First-principles data

Within MS-PBEl, trigonal Si₅C [P3m1, trigonal] is found to have an average volume per atom of 16.9 Å³/atom.
wurtzite Si₀.₅Ge₀.₅ [P6₃mc, hexagonal] (at 6 GPa) was studied in MS2, where its average volume per atom equals 20.1 Å³/atom.
Within r²SCAN, rhombohedral InScAl₃N₅ [R3m, rhombohedral] (+2.4% uniaxial strain along [0001], other dimensions held) is found to have a static k value of 10.4.
Within SCAN, Heusler TaRu2Al [Fm-3m] is found to have an average volume per atom of 14.3 Å³/atom.
Within r2SCAN+SOC, monoclinic KHClI [Pm, monoclinic] (at 2 GPa) is found to have a theoretical direct gap E_g,dir of 4.123 eV.
Within HSE06+D3(BJ), hexagonal WTaS₂Se₂ [P6̄m2, hexagonal] is found to have an electronic density of states near the Fermi level (within about 0.2 eV) of 0.338 states/eV per atom, a G_H of 45.94 GPa, a polycrystalline Young's modulus (Hill) of 113.3 GPa, an elastic tensor component C11 of 222.8 GPa, an elastic tensor component C12 of 68.35 GPa and an elastic tensor component C13 of 10.63 GPa.
D1a WNi₄ was studied in BLYP, where its electronic density of states near the Fermi level (within about 0.2 eV) equals 0.999 states/eV per atom.
hexagonal TiZnGe [P6̄m2, hexagonal] was studied in r²SCAN, where its crystallographic density D_x equals 6.784 g/cm³, its mean nearest-neighbour distance equals 2.559 Å, its a-axis lattice constant equals 4.186 Å, its unit cell dimension c equals 2.998 Å and its mean distance d_avg of the 3 nearest atoms from the Ge site equals 2.417 Å.
B20 ReSi was studied in HSE, where its formation enthalpy equals -0.36 eV per atom. Measurements on it find a formation enthalpy of -10.2 kcal/mol (cubic).
SrSnO3 [R-3] was studied in r2SCAN+D3(BJ)-ATM, where its highest Γ-point phonon frequency of the simulation cell equals 622.7 cm⁻¹.
Within GGA-PBEsol, tetragonal Sr₂Mn₂OTe₂F₂ [I4/mmm, tetragonal] (remark: without LO-TO splitting) is found to have a highest phonon wavenumber at q = 0 (without LO–TO splitting) of 331 cm⁻¹.
Within PET-OMAD-S (machine-learned potential), tetragonal SrCaHf₂N₄ [P4mm, tetragonal] (+1.6% biaxial strain in the (001) plane, other dimensions held) is found to have an E(ε) − E(0) of 6.866 meV atom⁻¹ and an average in-plane stress (tensile positive) of 4.214 GPa.
Within r²SCAN, monoclinic Sr₂AgAuO₄ [C2/m, monoclinic] (+1% biaxial strain in the (100) plane, other dimensions held) (remark: without LO-TO splitting) is found to have a highest phonon wavenumber at q = 0 (without LO–TO splitting) of 545 cm⁻¹.
Within PET-OMat-S (machine-learned potential), rhombohedral Mo₂AlC [R3̄m, rhombohedral] is found to have an average volume per atom of 13.6 Å³/atom.
Within SOGGA11, tetragonal Ti₄Ni₄In₂BiSb [I4̄, tetragonal] (-1.5% biaxial strain in the (001) plane, other dimensions held) is found to have an E(ε) − E(0) of 7.851 meV atom⁻¹ and an average in-plane stress (tensile positive) of -4.085 GPa.
hexagonal TiPdSi [P6̄m2, hexagonal] was studied in r²SCAN, where its c-axis resistivity scaling figure of merit (ρ_0λ) equals 8.519 10⁻¹⁶ Ω m².
monoclinic Cd₃Al₃Bi₃SeS₂ [Cm, monoclinic] was studied in PET-OMat-S (machine-learned potential), where its compression modulus equals 39 GPa.
Within GGA-PBEsol, orthorhombic B₃NP₂ [Imm2, orthorhombic] (remark: without LO-TO splitting) is found to have a highest phonon wavenumber at q = 0 (without LO–TO splitting) of 973 cm⁻¹.
Within B3LYP, tetragonal FeGa₃ [P4₂/mnm, tetragonal] is found to have a theoretical bandgap energy of 1.55 eV.
Within r²SCAN, orthorhombic Pb₄CGe₃ [Amm2, orthorhombic] (remark: without LO-TO splitting) is found to have a highest phonon wavenumber at q = 0 (without LO–TO splitting) of 722 cm⁻¹.
Ti6Al2N [Fm-3m] was studied in MS-PBEl, where its electronic density of states near the Fermi level (within about 0.2 eV) equals 1.254 states/eV per atom.
Within PET-MAD-S 1.6 (machine-learned potential), tetragonal BaSrSn₂N₄ [I4̄, tetragonal] (-0.5% uniaxial strain along [110]) is found to have an E(ε) − E(0) of 0.046 meV atom⁻¹ and a uniaxial tensile stress (negative in compression) of -0.145 GPa.
monoclinic Li₂RbPSeS₃ [Cm, monoclinic] was studied in r2SCAN+D4, where its average volume per atom equals 23.0 Å³/atom.
Within HSE, orthorhombic Rb₂AuCl [Cmcm, orthorhombic] (+1.2% uniaxial strain along [010]) is found to have a frequency of the lowest Γ-point optical mode (negative values denote imaginary frequencies) of 24.74 cm⁻¹.
Within WC, hexagonal BaTiAs₂ [P6₃/mmc, hexagonal] is found to have a theoretical bandgap energy of 0.00 eV.
Li2PdO3 [C2/m] was studied in B1WC, where its theoretical bandgap energy equals 2.99 eV. Measurements on it find a band gap of 2.29 eV (UV-vis diffuse reflectance).
monoclinic Pt₃TeS₅ [Cm, monoclinic] (-3% uniaxial strain along [010]) was studied in r²SCAN, where its theoretical direct gap E_g,dir equals 0.268 eV.
Within HSE06+D3(BJ), monoclinic POFCl₂ [P2₁/c, monoclinic] (at 4 GPa) is found to have an average volume per atom of 17.3 Å³/atom.
Within PET-OMAD-S+D3(BJ) (machine-learned potential), rhombohedral ordered Ga₀.₇₅Al₀.₂₅As [R3m, rhombohedral] is found to have a frequency of the lowest Γ-point optical mode (negative values denote imaginary frequencies) of 45.40 cm⁻¹, a Tr(κ_L)/3 at 300 K of 27.14 W/mK, a κ_L perpendicular to c at 300 K of 29.57 W/mK and an average κ_L at 300 K (isotopically pure) of 27.52 W/mK.
Within HSE, hexagonal BaNiO₃ [P6₃mc, hexagonal] (-1.5% uniaxial strain along [11-20]) is found to have a theoretical bandgap energy of 3.17 eV.
Within GGA-PBEsol, ε-Ti2N [P42/mnm] is found to have an electronic density of states near the Fermi level (within about 0.2 eV) of 0.483 states/eV per atom.
Within GGA-PBEsol, triclinic K₃LuBrCl₅ [P1, triclinic] (remark: doubtful) is found to have a harmonic mean of the directional hole effective masses of 2.497 m_e.